r2SCAN+rVV10 predicts that NaBaVO4 (Cc) has a calculated minimum vertical gap between the valence and conduction bands of 4.38 eV.
GGA-PBE predicts that InI (Cmcm, #63) has a calculated minimum vertical gap between the valence and conduction bands of 1.38 eV.
HSE gives CsCu2As (I41/amd, #141) a calculated minimum vertical gap between the valence and conduction bands of 2.03 eV, a mass per unit volume of 4.57 g/cm3 and an E_hull (compound itself excluded from the hull) of 45 meV atom⁻¹.
HSE gives YCuTe2 (P3m1) a calculated minimum vertical gap between the valence and conduction bands of 2.19 eV, a mass per unit volume of 5.93 g/cm3 and an E_hull (compound itself excluded from the hull) of 19 meV atom⁻¹.
GGA-PBE gives LaNbO4 (I41/a) a calculated minimum vertical gap between the valence and conduction bands of 4.23 eV. In experiments on LaNbO4 (monoclinic fergusonite, C2/c), the band gap is 4.35 eV (powder, UV-vis diffuse reflectance).
r2SCAN+U predicts that Li5Co3O8 (P2/m, #10) has a calculated minimum vertical gap between the valence and conduction bands of 1.40 eV.
r2SCANh gives Cd3Zn3(BO3)4 (R3, #146) a calculated minimum vertical gap between the valence and conduction bands of 3.55 eV, a mass per unit volume of 5.09 g/cm3 and an E_hull (compound itself excluded from the hull) of 28 meV atom⁻¹.
HSE predicts that Ag2BaS2 (P-3m1, #164) has a calculated minimum vertical gap between the valence and conduction bands of 2.00 eV.
PBE0 predicts that O3-NaScO2 (R-3m) has a calculated minimum vertical gap between the valence and conduction bands of 7.34 eV, a mass per unit volume of 3.55 g/cm3 and an E_hull (compound itself excluded from the hull) of -186 meV atom⁻¹.
HSE predicts that CsCuNpTe3 (Cmcm, #63) has a calculated minimum vertical gap between the valence and conduction bands of 1.48 eV.
HSE predicts that α-RuP4 (P21/c) has a calculated minimum vertical gap between the valence and conduction bands of 1.60 eV. When it is measured, the band gap is 0.38 eV (r, CdP4 type, powder, 300 to 500 K, thermal gap, twice the resistivity activation energy, resistivity vs temperature).
HSE gives LiBiTe2 (R-3m, #166) a calculated minimum vertical gap between the valence and conduction bands of 1.60 eV.
r2SCAN0 gives MgB2O4 (C2, #5) a calculated minimum vertical gap between the valence and conduction bands of 10.37 eV, a mass per unit volume of 3.40 g/cm3 and an E_hull (compound itself excluded from the hull) of 38 meV atom⁻¹.
r2SCAN+U gives Na2Ni3O6 (C2/m, #12) a calculated minimum vertical gap between the valence and conduction bands of 1.00 eV.
HSE06+D3 predicts that MgSiO2(OH)2 (P21/c, #14) has a calculated minimum vertical gap between the valence and conduction bands of 7.51 eV, a mass per unit volume of 3.56 g/cm3 and an E_hull (compound itself excluded from the hull) of 123 meV atom⁻¹. Experiment gives MgSiO2(OH)2 (phase H, Pnnm) a density of 3.47 g/cm³.
r2SCAN+rVV10 gives Na2Mg3C6Cl8 (P-3m1, #164) a calculated minimum vertical gap between the valence and conduction bands of 0.11 eV.
HSE gives BeGe2Te (R3m) a calculated minimum vertical gap between the valence and conduction bands of 1.48 eV.
HSE predicts that half-Heusler HfPtSn has a calculated minimum vertical gap between the valence and conduction bands of 2.46 eV.
HSE predicts that Rb2PdO2 (Immm, #71) has a calculated minimum vertical gap between the valence and conduction bands of 3.28 eV.
r2SCAN+rVV10 gives RbRuCl6 (R-3) a calculated minimum vertical gap between the valence and conduction bands of 1.07 eV.
r2SCAN+U gives SrNi2O5 (P-1, #2) a calculated minimum vertical gap between the valence and conduction bands of 1.54 eV.
HSE predicts that HT-clinoenstatite MgSiO3 has a calculated minimum vertical gap between the valence and conduction bands of 6.73 eV, a mass per unit volume of 3.08 g/cm3 and an E_hull (compound itself excluded from the hull) of 8 meV atom⁻¹. Experiment gives MgSiO3 (enstatite, Pbca) a band gap of 8.8 eV (300 K, normal-incidence specular reflectance). Experiment gives MgSiO3 (enstatite, orthorhombic, Pbca) a density of 3.2 g/cm³.
r2SCAN+rVV10 gives cubic perovskite KVF3 a calculated minimum vertical gap between the valence and conduction bands of 2.39 eV.
HSE gives Bi2SnTe4 (R-3m, #166) a calculated minimum vertical gap between the valence and conduction bands of 0.93 eV, a mass per unit volume of 7.22 g/cm3 and an E_hull (compound itself excluded from the hull) of -2 meV atom⁻¹. As measured, Bi2SnTe4 (R-3m) has a density of 7.49 g/cm³ (trigonal, calculated from lattice parameters).